Calculated properties

| formula | symmetry | case | method | remark | result | experiment |
|---|---|---|---|---|---|---|
| tetragonal Ca1 Mg2 Pd2 | No. 139 | - | r²SCAN | - | electron-phonon resistivity at 300 K 6.2 micro-ohm cm | - |
| tetragonal Cd1 F4 K2 | No. 139 | - | r²SCAN | - | E_f -2.75 eV/atom | - |
| triclinic Cl1 F2 Si1 | No. 2 | gap: HSE06, wavelength: 589, thickness: 500 | an independent-particle absorption spectrum (r2SCAN, shifted to HSE06's gap) | - | theoretical offset of the absorption edge above Eg 0.02 eV; refractive index at 589 nm 1.66; birefringence (λ = 589 nm) 0.215 | - |
| tetragonal Ac1 Bi1 Te1 Th1 | No. 123 | - | r²SCAN | - | net spin moment 0.00 μB/atom | - |
| rhombohedral Hf1 K1 S2 | No. 166 | - | r2SCAN+rVV10 | - | spectral width of the transparent region above the lowest plasmon frequency 0.86 eV; width of the photon-energy range with indefinite permittivity 1.29 eV; C* (CIE L*C*h) 22; lightness index L* 41; CIELAB a* 8; b* color value (+ yellow, − blue) -20 | - |
| tetragonal niobium tetratelluride | No. 124 | wavelength: 633, thickness: 10 | r2SCAN, for the best-conducting or the mean polarisation | - | energy of the lowest-lying plasmon mode for the most conducting or the mean polarization 0.78 eV | - |
| hexagonal Ga6 Sc1 Y2 | No. 191 | - | r²SCAN | - | net spin moment 0.00 μB/atom | - |
| TmAg2AsS4 | Cm | - | r2SCAN+rVV10 | - | E_f -0.82 eV/atom | - |
| orthorhombic Ca1 Mg1 Pt1 | No. 62 | - | r²SCAN | - | volumetric mass density 6.64 g cm⁻³; energy relative to the most stable decomposition products -67 meV atom⁻¹; cohesive energy per atom 4.03 eV/atom; Fermi-level density of states 0.34 per eV per atom | - |
| Mg3(BO3)2 | R-3c | - | r2SCAN+rVV10 | - | averaged effective mass of the heavier carrier type (electron or hole) 1.54 m_0; heavier-to-lighter carrier mean effective mass ratio 3.30 | - |
| monoclinic Bi3 Cd1 Mg2 Na3 | No. 9 | - | r2SCAN+rVV10 | - | V/N 27.7 A^3/atom | - |
| cubic Ag1 Ba2 Sb1 | No. 225 | - | HSE06, of the electrons alone, at long wavelengths | - | Δn 0.000; refraction index 4.500 | - |
| rhombohedral ordered In₀.₂₅Ga₀.₇₅Te₀.₂₅Se₀.₇₅ | No. 160 | - | HSE06 | - | theoretical minimum direct band gap 1.45 eV | - |
| trigonal Cl4 S2 Sc1 Y3 | No. 156 | - | r2SCAN+rVV10 | - | spectral width of the transparent region above the lowest plasmon frequency 1.59 eV; width of the photon-energy range with indefinite permittivity 1.45 eV; C* (CIE L*C*h) 9; lightness index L* 69; CIELAB a* 5; b* color value (+ yellow, − blue) -7 | - |
| hexagonal Ac1 La1 Pt2 Si2 | No. 187 | - | PBEsol | - | net spin moment 0.00 μB/atom | - |
| Mg3ZnO4 | I4/mmm | - | HSE06 | - | theoretical minimum direct band gap 5.47 eV; volumetric mass density 4.46 g cm⁻³; energy relative to the most stable decomposition products 29 meV atom⁻¹ | - |
| orthorhombic Ga7 Ni4 Y3 | No. 71 | - | r²SCAN | - | net spin moment 0.00 μB/atom | - |
| tetragonal Au1 Li2 Na2 | No. 129 | - | r²SCAN | - | volumetric mass density 3.36 g cm⁻³; energy relative to the most stable decomposition products 74 meV atom⁻¹; cohesive energy per atom 1.95 eV/atom; Fermi-level density of states 0.38 per eV per atom | - |
| NbHSe2 | R3m | - | r2SCAN+rVV10 | - | conduction-band density of states effective mass 2.10 m_0; minimum directional electron effective mass 0.59 m_0; effective electron mass mn* in the direction of largest mass 0.70 m_0; splitting between the lowest and next conduction bands at the conduction band minimum 1.03 eV; hole DOS mass 2.74 m_0; minimum eigenvalue of the hole effective-mass tensor 0.92 m_0 | - |
| monoclinic Br4 Nb1 S1 Tl1 | No. 5 | - | r²SCAN | - | theoretical minimum direct band gap 2.02 eV | - |
| tetragonal ordered Cd₀.₅Zn₀.₅GeAs₂ | No. 82 | start: r²SCAN | G₀W₀@r2SCAN | - | minimum direct gap from r²SCAN-based G₀W₀ 0.62 eV; Eg,dir − Eg (G0W0 on r2SCAN) 0.00 eV | - |
| SbTe2 | P-3m1 | - | r2SCAN+rVV10, from the optical spectrum | - | plasma frequency ωp of the free electrons 5.02 eV | - |
| trigonal Hf1 Se1 Te1 | No. 156 | - | r2SCAN+D4 | - | volumetric mass density 7.44 g cm⁻³; energy relative to the most stable decomposition products 8 meV atom⁻¹ | - |
| tetragonal As1 La1 O1 Tc1 | No. 129 | - | a learned potential, on a structure that the potential relaxed and DFT didn't | - | MLIP-relaxed volume (no DFT relaxation) 18.05 A^3/atom; E_f (MLIP energy and geometry, not DFT-relaxed) -1.967 eV/atom; machine-learned force field energy above the hull of competing phases (MLFF-optimised geometry, not optimised by DFT) -14 meV atom⁻¹ | - |
| hexagonal Nd3 Sb5 Zr1 | No. 193 | compare: mixture | PBEsol | 4f levels left out | PBEsol equilibrium volume 26.46 A^3/atom; E_form at the PBEsol level -1.017 eV/atom | - |
| hexagonal Ca1 Li1 Sb1 | No. 189 | carriers: both | a calculation of masses (PBEsol's bands fitted to HSE06's, with spin-orbit coupling) | - | hole Fermi surface complexity factor (HSE06) 1; assured hole complexity factor calculated with the HSE06 hybrid functional 1; smallest HSE06-calculated vertical energy distance from the hole band to the next band near the VB edge 0.00 eV | - |
| chalcopyrite copper gallium sulfide | - | - | r2SCAN+rVV10 | - | V/N 18.4 A^3/atom | volume = 18.72 Å³/atom (diffraction) |
| triclinic Br1 F3 Ge1 Rb1 | No. 1 | - | HSE06 | - | theoretical E_gap 4.48 eV | - |
| monoclinic Cl6 Na2 Pt1 | No. 14 | - | r2SCAN+rVV10 | without LO-TO splitting | highest optical phonon frequency at Γ 339 cm⁻¹ | - |
| tetragonal Au8 Li1 | No. 139 | - | r2SCAN with the coupling to phonons | - | Sommerfeld constant γ from r2SCAN 7.29 mJ/(mol K²) | - |
| tetragonal Ag1 La1 Sb2 | No. 129 | - | r2SCAN+rVV10 | - | E_f -0.86 eV/atom | - |
| rhombohedral Cl6 Cu1 Ho1 Sn1 | No. 146 | - | r²SCAN | without LO-TO splitting | highest optical phonon frequency at Γ 289 cm⁻¹ | - |